Simulation summary

* tetragonal LaVO4 (I41/amd), (100) surface, 11.3 Å film: GGA-PBEsol theoretical bandgap energy 2.82 eV [observed: bulk LaVO4 (monoclinic monazite, P21/c): band gap = 3.5 eV (powder)]
* (100) monoclinic OsSbSe surface (P21/c, No. 14), 11.7 Å slab: HSE theoretical bandgap energy 0.53 eV